DFT results

orthorhombic cobalt digermanide in #64, biaxial ε∥ = +3%, (100) plane / MN12-SX / electronic DOS in a window of about ±0.4 eV centered on the Fermi energy 0.309 states/eV per atom
rhombohedral Rb2YGaBr6 in #148, lattice parameters set to Rb2ScGaBr6 values / DFT-HSE06 / theoretical VBM–CBM gap 4.0 eV
3R-niobium disulfide in #160, biaxial ε∥ = -1%, (0001) plane / rVV10 / frequency of the lowest Γ-point optical mode (negative values denote imaginary frequencies) 207.1 cm^-1
monoclinic Pt3Ni2 in #12, lattice parameters set to Rh3Ni2 values / DFT-HSE06 (remark: doubtful: the cell isn't fully relaxed) / net magnetic moment μ 0.7 Bohr magnetons per atom
monoclinic Rb2KTlI4 in #10, [100] axis strained uniaxially by +1.2% / PET-MAD-S 1.6 (machine-learned potential) / cell volume per atom 47 A^3/atom
two-layer pseudowollastonite (calcium metasilicate), [001] axis strained uniaxially by -1.2% / PET-MAD-S 1.6+D3(BJ) (machine-learned potential) / elastic strain energy 0.730 meV/atom / stress along the uniaxial loading direction (positive for tension) -1.433 GPa
MgZn2O3 in Pmm2 / DFT-HSE06 / theoretical VBM–CBM gap 3.1 eV; vs experiment: MgZn2O3 (alloy, P63mc): band gap 3.99 eV (film, optical transmission)
triclinic KGaGeBrCl5 in #1 / DFT-HSE06 / theoretical VBM–CBM gap 3.7 eV
TaGa2 in P4/mmm / DFT-HSE06 / electronic DOS in a window of about ±0.4 eV centered on the Fermi energy 0.373 states/eV per atom
tetragonal Si3Ge2Sn in #119, [001] axis strained uniaxially by -2.4% / DFT-r2SCAN (remark: without LO-TO splitting) / highest optical phonon frequency at Γ 463 cm^-1
YZrAl4 in F-43m / PET-OMat-S (machine-learned potential) / longitudinal sound velocity vl (polycrystalline) 6.835 km/s / vt (polycrystal) 4.283 km/s / elastic Debye temperature θD 526.4 K
SrMg2Ag4 in I4/mmm / PET-OMAD-S (machine-learned potential) / elastic constant C44 20.47 GPa / ν_VRH 0.306 / longitudinal sound velocity vl (polycrystalline) 3.674 km/s / vt (polycrystal) 1.944 km/s / elastic Debye temperature θD 236.0 K
tetragonal SrAlPd2Ga in #119 / DFT-PBEsol / frequency of the lowest Γ-point optical mode (negative values denote imaginary frequencies) 98.68 cm^-1 / basal-plane resistivity due to electron-phonon scattering at room temperature 9.874 μΩ cm / c-axis resistivity due to electron-phonon scattering at room temperature 28.87 μΩ cm / electron-phonon coupling parameter 0.405 / electron mean free path at room temperature 9.011 nm
In4N2PAs in R3m / DFT (LDA) (remark: doubtful: it includes the strain energy of another functional's geometry) / formation energy per atom -0.1 eV atom⁻¹
AlGeSb in R-3m / DFT-PBEsol / bulk modulus B0 54 GPa
YScIn2N4 in P2/m / mBEEF (remark: doubtful) / hole eff. mass (directional harmonic avg.) 0.447 mₑ
CaCl2-type platinum dioxide, [001] axis strained uniaxially by -1.5% / SG4 / elastic strain energy 2.749 meV/atom / stress along the uniaxial loading direction (positive for tension) -5.274 GPa
CaLuZn4 in F-43m / DFT-r2SCAN / electronic DOS in a window of about ±0.2 eV centered on the Fermi energy 0.394 states/eV per atom / ħω_p (directional average) 5.086 eV / ρ0λ averaged over transport directions 13.54 10⁻¹⁶ Ω m²
tetragonal La6InAgZn4 in #139 / DFT-PBEsol / bulk modulus B0 53 GPa
L10 NiFe / EAM (force field) (remark: without LO-TO splitting) / highest optical phonon frequency at Γ 297 cm^-1
hexagonal Zr3Rh2AuAl3 in #189 / DFT-PBEsol / Hill shear modulus 61.05 GPa / aggregate Young's modulus Y (VRH) 161.9 GPa / elastic constant C11 246.4 GPa / elastic constant C12 97.51 GPa / elastic constant C13 136.1 GPa / elastic constant C33 170.6 GPa
Hf2InN in R-3m / mBEEF (remark: doubtful: it includes the strain energy of another functional's geometry) / energy difference ΔE with respect to the P63/mmc phase 40.15 meV/atom
trigonal Ni2CuMg3 in #164 / SCAN (remark: doubtful: it includes the strain energy of another functional's geometry) / formation energy per atom -0.1 eV atom⁻¹
monoclinic As4Se3SBr4 in #8 / r2SCAN+D3(BJ) / formation energy per atom -0.4 eV atom⁻¹